monoclinic As4Se2S3 (C2/c), -1.2% uniaxial strain along [100] by PET-MAD-S 1.6+D3(BJ) (machine-learned potential) => ΔE vs. the undeformed cell 0.558 meV/atom, uniaxial stress σ (positive in tension) -0.598 GPa
V2WN3 (P3), -1% biaxial strain in the (0001) plane by CHGNet 0.3.0 (machine-learned potential) => mean atomic volume 9.9 Å3/atom
rock-salt GeC by PET-MAD-S 1.6 (machine-learned potential) => ΔE_f 1.26 eV per atom
tetragonal Au2BaF12 (P-4m2) by SG4 (remark: doubtful: it includes the strain energy of another functional's geometry) => ΔE_f -1.50 eV per atom
Sc4NiPt2Au (R-3m) by DFT (r2SCAN) => ΔE_f -1.01 eV per atom
hexagonal GaInNb4C2 (P-6m2), -2.4% biaxial strain in the (0001) plane, other dimensions held by DFT-PBEsol => density of states N(E) averaged over approximately E_F ± 0.2 eV 0.415 states/eV per atom, ΔE vs. the undeformed cell 24.06 meV/atom, avg. in-plane stress (+ = tension) -11.23 GPa
HgZn4S3Se2 (Imm2) by DFT-PBEsol => G_VRH 27.04 GPa, Young's modulus (Voigt–Reuss–Hill average) 71.78 GPa, polycrystalline Poisson's ratio ν (Hill average) 0.327, longitudinal wave velocity of the polycrystalline aggregate 4.370 km s⁻¹, speed of sound (shear waves, polycrystal) 2.213 km s⁻¹
orthorhombic Al3Ti2W (Amm2) by DFT-PBEsol => density of states N(E) averaged over approximately E_F ± 0.2 eV 0.704 states/eV per atom
Ir3Fe3Cu2 (Cmmm), -1.2% biaxial strain in the (001) plane by DFT-PBEsol => unit-cell parameter a 7.014 Å, lattice constant b 7.441 Å, c lattice constant 3.770 Å, ρ 14.71 g/cm3, average distance from each atom to its closest neighbor 2.527 Å, shortest Cu–neighbor distance in the first coordination shell 2.556 Å
tetragonal GaFeO4 (I4_1md), +1.6% biaxial strain in the (001) plane, other dimensions held by HSE12s => calculated band-gap energy 0.00 eV
rhombohedral Bi2MgK2Rb2 (R-3m) by MACE-MPA-0 (machine-learned potential) => bulk modulus B 11 GPa
CoIn2 (Fm-3m) by DFT (r2SCAN) (remark: doubtful: a missing or small moment may come from starting with too little spin, or none) => density of states N(E) averaged over approximately E_F ± 0.2 eV 0.776 states/eV per atom, average Fermi velocity 5.352 10⁵ m/s, G_VRH 40.64 GPa, Young's modulus (Voigt–Reuss–Hill average) 107.0 GPa, second-order elastic constant C11 159.9 GPa, second-order elastic constant C12 65.41 GPa
Zr6CAs (R-3) by DFT (LDA) => ΔE_f -0.43 eV per atom
monoclinic NiCoFe3Mn (Pm), on the lattice of MnFe3PdNi by DFT (LDA) => magnetization M 1.79 μB per atom
rhombohedral B5NAs4 (R3m) by DFT-PBEsol => density of states N(E) averaged over approximately E_F ± 0.2 eV 0.031 states/eV per atom
orthorhombic Cl (Cmce), +2.25% uniaxial strain along [100], other dimensions held by rev-vdW-DF2 => harmonic mean of the directional hole effective masses 3.533 m_0, ΔE vs. the undeformed cell 0.343 meV/atom, uniaxial stress σ (positive in tension) 0.351 GPa
tetragonal Zr3Pb4O10 (I4/mmm) by mBJ => CBM effective mass 0.49 m_0
TiRuNi3Al3 (Amm2), -0.8% uniaxial strain along [100] by DFT-PBEsol => mean atomic volume 12.4 Å3/atom
orthorhombic Ta6Al2HfC6 (Immm) by DFT (r2SCAN) => density of states N(E) averaged over approximately E_F ± 0.4 eV 0.360 states/eV per atom
purple plague (Al2Au) (Fm-3m), +3% shear strain between [001] and [110] by DFT (r2SCAN) => average distance from each atom to its closest neighbor 2.589 Å, shortest Au–neighbor distance in the first coordination shell 2.589 Å, longest Au bond length in the first coordination shell 2.613 Å
orthorhombic Ti3TaSiC2 (Cmcm) by DFT (r2SCAN) => density of states N(E) averaged over approximately E_F ± 0.4 eV 0.386 states/eV per atom
TaCoNiTi (F-43m) by MS2 => density of states N(E) averaged over approximately E_F ± 0.2 eV 0.821 states/eV per atom, average Fermi velocity 2.185 10⁵ m/s, spin polarization P close to the Fermi level -12.81 %, largest local spin magnetic moment μ_spin 1.483 μ_B
Ge3Si2C (Cm), +2% biaxial strain in the (001) plane by PET-OMat-S (machine-learned potential) => ΔE vs. the undeformed cell 7.765 meV/atom, avg. in-plane stress (+ = tension) 3.471 GPa
Nb2Co4Al3 (P-3m1) by DFT-PBEsol => lowest zone-center optical phonon frequency (negative if imaginary) 79.28 cm^-1
rhombohedral MoAl6O12 (R-3) by DFT (LDA) => calculated smallest valence-to-conduction band gap at the same k-point 2.649 eV
2H delafossite AlCuO2, +1.6% uniaxial strain along [11-20] by G0W0+BSE (remark: doubtful: the reference from which the result counts may be unsound) => binding energy of the lowest zero-momentum exciton 0.583 eV
tetragonal SnGaZnCu4Mn (P4/mmm) by DFT-PBEsol => ΔE_f 0.03 eV per atom
monoclinic Al3Ga2BAs6 (Cm), -1.2% biaxial strain in the (010) plane by hybrid DFT (HSE06) => calculated band-gap energy 1.27 eV
orthorhombic PtNi (Amm2) by optPBE-vdW (remark: doubtful: it includes the strain energy of another functional's geometry) => ΔE_f -0.01 eV per atom [measured: PtNi (P4/mmm): formation enthalpy -19 kJ/mol (298 K, calorimetry)]
CoTe (I-4m2) by PBEsol+SOC => density of states N(E) averaged over approximately E_F ± 0.4 eV 1.197 states/eV per atom
tetragonal RuKF2Cl2 (P4/mmm) by MACE-MPA-0 (machine-learned potential) (remark: without LO-TO splitting) => highest optical phonon frequency at Γ 465 cm^-1
Xe (P63/mmc), at 4 GPa by HSE06+D3 => calculated smallest valence-to-conduction band gap at the same k-point 7.690 eV, ΔH relative to FCC -0.16 meV/atom [measured: Xe (Fm-3m) at ambient pressure: band gap 9.3 eV (exciton series limit in absorption and reflection)]